Relaxed structures from a DFT study of InGaZnO4 (R3m) with La on 6.25% of the Ga sites (7.7×10²⁰ cm⁻³); crystal with Ga and Zn in separate layers, periodic array of neutral dopants, at the undoped r2SCAN lattice

They can include metastable forms, forms that only their symmetry keeps from distorting, and reference structures, such as a clean host or a free molecule. Many lattices were held, and may come from another functional.

A doped cell (15 Ga, 16 In, 1 La, 64 O and 16 Zn atoms), relaxed in r2SCAN on the undoped crystal's lattice:
112
Lattice="-6.6213 3.8228 8.5883 6.6213 3.8228 8.5883 0 7.6456 -8.5883" pbc="T T T"
O 0.281 7.808 -6.106
O 0.014 3.837 -4.094
O 1.651 6.671 -4.094
O -3.292 9.562 -4.094
O -0.019 9.562 -4.094
O 3.321 9.563 -4.112
O -1.655 6.69 -3.862
In 0.018 7.656 -2.937
O 1.68 8.616 -1.985
O 0.04 5.711 -1.93
O -1.655 8.647 -1.93
Zn -3.318 5.73 0.024
Zn 0.007 5.73 0.024
Zn -1.655 8.609 0.024
Zn 1.652 8.6 -0.02
O 4.966 10.513 0.125
O 0.001 1.945 0.534
O 3.282 7.628 0.534
O -4.936 10.497 0.534
O 1.626 10.497 0.534
O -1.655 4.774 0.555
O 1.663 4.774 0.555
O -3.315 7.648 0.555
O 0.004 7.648 0.555
O -1.655 10.522 0.555
La 4.966 10.513 2.438
Ga 0.052 1.995 2.528
O -1.655 2.866 2.507
O 1.689 2.903 2.528
Ga -1.655 4.782 2.525
Ga 1.644 4.785 2.522
O -3.305 5.738 2.483
O -0.006 5.738 2.483
O 3.297 5.687 2.528
Ga -3.308 7.644 2.525
Ga -0.003 7.644 2.525
Ga 3.264 7.559 2.528
O 4.966 8.277 2.482
O -4.967 8.602 2.507
O -1.655 8.595 2.483
O 1.656 8.602 2.507
Ga -4.867 10.515 2.528
Ga -1.655 10.5 2.522
Ga 1.557 10.515 2.528
O -3.263 11.48 2.528
O -0.048 11.48 2.528
O 3.029 11.631 2.482
O -4.932 4.798 4.467
O -1.655 4.788 4.47
O 1.622 4.798 4.467
O 4.966 4.767 4.477
O -3.302 7.641 4.47
O -0.008 7.641 4.47
O 3.296 7.659 4.494
O -1.655 10.474 4.467
O 1.66 10.494 4.494
O -0.01 13.386 4.477
In 1.644 2.873 5.513
In 3.3 5.741 5.513
In -3.311 11.456 5.513
In 0 11.456 5.513
In -1.655 2.877 5.559
In -3.303 5.739 5.554
In -0.007 5.739 5.554
In -4.958 8.597 5.559
In -1.655 8.593 5.554
In 1.647 8.597 5.559
In 4.966 8.58 5.651
In 3.292 11.479 5.651
O -3.31 3.834 6.603
O -0.001 3.834 6.603
O 3.265 3.849 6.554
O -4.956 6.685 6.603
O -1.655 6.69 6.622
O 1.645 6.685 6.603
O 4.966 6.661 6.603
O -3.301 9.551 6.603
O -0.009 9.551 6.603
O -1.655 12.372 6.554
O 1.63 12.439 6.603
O 3.271 9.534 6.659
Zn -6.539 3.87 8.501
Zn 3.228 3.87 8.501
Zn -1.655 12.329 8.501
Zn -3.296 3.829 8.559
Zn -0.014 3.829 8.559
Zn -4.954 6.699 8.559
Zn -1.655 6.69 8.593
Zn 1.643 6.699 8.559
Zn 4.966 6.693 8.568
Zn -3.313 9.542 8.559
Zn 0.002 9.542 8.559
Zn 1.658 12.422 8.568
O -3.317 5.73 9.148
O 0.007 5.73 9.148
O 3.309 5.768 9.123
O -1.655 8.609 9.148
O 1.647 8.597 9.143
O 0.028 11.451 9.123
Ga -3.3 5.74 11.118
Ga -0.01 5.74 11.118
Ga 3.259 5.818 11.117
O -1.655 6.69 11.072
O 1.622 6.726 11.116
Ga -1.655 8.589 11.118
Ga 1.666 8.608 11.11
O 0.014 9.51 11.116
Ga 0.047 11.382 11.117
In 1.666 6.696 14.102
In 0.01 9.564 14.102
In -1.655 6.69 14.2
O 0.045 7.672 15.142
